compound	space group	system	measured	method	remark	result
intermetallic MnFe₄Co₂Pd	I4/mmm	-	-	PBEsol	-	bulk modulus 201 GPa
intermetallic Hg₃PdGa₂Al₃	P-62m	-	-	PBEsol	-	elastic constant C11 91.99 GPa; elastic constant C12 75.91 GPa; elastic constant C13 70.43 GPa; elastic constant C33 71.72 GPa; elastic constant C44 -5.11 GPa
Zr₄TaC₄ (zirconium tantalum carbide)	I4/m	-	-	r2SCAN+SOC	-	density of states within about 0.2 eV of the Fermi level 0.447 states/eV per atom
Zr₂V₂C₃N	R-3m	-	-	r2SCAN	-	density 6.386 g/cm³; mean distance to the nearest neighbour 2.195 Å; lattice constant a 3.148 Å; lattice constant c 30.40 Å; mean distance from the V site to its 6 nearest neighbours 2.139 Å
cubic barium titanium oxide	Pm-3m	-	BaTiO3 (P4mm): Poisson's ratio = 0.3 (ceramic, poled, 5.55 g/cm3), longitudinal speed of sound = 5470 m/s (298 K, poled ceramic, along poling axis, constant D (piezoelectrically stiffened)), transverse speed of sound = 2.9 km/s	r2SCAN	-	Poisson's ratio (Hill average) 0.230; longitudinal speed of sound in a polycrystal 7.476 km/s; transverse speed of sound in a polycrystal 4.425 km/s; elastic Debye temperature 624.3 K
delafossite LaCuO2	R-3m	-1.5% biaxial strain in the (11-20) plane	-	vdW-DF	-	calculated smallest direct gap 2.759 eV
RuFeIr4	Pmmm	-	-	LDA	-	net moment 0.2 μB per atom
MoCo₃Si₅ (molybdenum cobalt silicide)	P3m1	-	-	OFR2	-	density of states within about 0.2 eV of the Fermi level 0.227 states/eV per atom
SrHOCl	P6₃mc	-	-	PBEsol	-	mean electron mass 0.40 electron masses
carbon ditelluride	Pbcn	-	-	PBEsol+D3(BJ)	-	calculated smallest direct gap 1.025 eV
V2MnPd9	P4/mmm	on the lattice of Nb2MnPd9	-	HSE06	-	net moment 0.7 μB per atom
In3N2P	Cmc21	-	-	GW (G0W0 from r2SCAN)	-	calculated band gap 0.7 eV
intermetallic Ru₃Co₄Ga	P4/mmm	-	-	r2SCAN	-	calculated band gap 0.0 eV
C₂₈H₂₆N₄S₄	P-1	pressurized to 3 GPa	C28H26N4S4 (P-1) at ambient pressure: volume = 10.55 Å³/atom (133 K, diffraction)	LDA	-	volume 8 Å³ per atom
intermetallic Ta₅Fe	P4/mmm	-	-	PBEsol+SOC	-	net moment 0.1 μB per atom
tricalcium dibismuthide	R-3c	-	-	r2SCAN	-	mean electron mass 0.16 electron masses
Co₂Te (cobalt telluride)	Cmcm	-	-	HISS	-	largest spin moment on one atom 2.221 μB
intermetallic Ir₇Sn	Fm-3m	-	-	PBEsol	-	shear modulus (Hill average) 181.8 GPa; Young's modulus (Hill average) 462.7 GPa; elastic constant C11 533.9 GPa; elastic constant C12 242.1 GPa; elastic constant C44 210.5 GPa; Poisson's ratio (Hill average) 0.273
intermetallic Pt₂Co₃Ni₂Al₇	P2/m	under +3% shear between [010] and [100]	-	PBEsol+DMFT	-	largest lasting moment of a d shell in the paramagnet 0.382 μB; largest instantaneous moment of a d shell 1.346 μB; mass enhancement of the quasiparticles 1.501
Zr₂FeSi₂ (zirconium iron silicide)	C2/m	-	-	AM05	-	calculated band gap 0.0 eV
InGaMgO₄ (indium gallium magnesium oxide)	R3m	-	-	PBEsol	-	static permittivity 10
AgCuIn2S4	I-42m	-	-	PBEsol	-	bulk modulus 70 GPa
α-SnO	P4/nmm	+3.6% shear strain between [001] and [110]	unstrained SnO (P4/nmm): band gap = 0.7 eV (indirect, optical absorption)	HLE17	-	calculated band gap 0.7 eV
ZrV₂SiC₄	P3m1	-	-	HSE06	-	density of states within about 0.2 eV of the Fermi level 0.318 states/eV per atom
intermetallic MgZrPd₂	P4/mmm	-	-	HSE03	-	density of states within about 0.2 eV of the Fermi level 0.499 states/eV per atom; mean Fermi velocity 5.628 10⁵ m/s; energy relative to the Fm-3m structure 29.84 meV/atom
Na4In4As3P	P1	-	-	PBEsol	-	energy of formation -0.3 eV per atom
PtPdV₆Si₄ (platinum palladium vanadium silicide)	Pm	-	-	r2SCAN	-	density of states within about 0.4 eV of the Fermi level 0.659 states/eV per atom
intermetallic RhNiAgIr₃	Amm2	-	-	LDA	doubtful: it includes the strain energy of another functional's geometry	energy of formation 0.4 eV per atom
intermetallic CdY₂Cu₂	P4/mbm	-	-	PBEsol	-	energy of formation -0.3 eV per atom
Ru₉O₁₀ (ruthenium oxide)	P-1	-	-	r2SCAN	-	volume 11 Å³ per atom
Hf₂VB₆ (hafnium vanadium boride)	P6/mmm	-	-	r2SCAN	-	density 9.435 g/cm³; mean distance to the nearest neighbour 1.986 Å; lattice constant a 5.343 Å; lattice constant c 3.366 Å; mean distance from the V site to its 12 nearest neighbours 2.430 Å
Mg2Au5P2	P4/mmm	-	-	vdW-DF3-opt2	doubtful: it includes the strain energy of another functional's geometry	energy of formation -0.1 eV per atom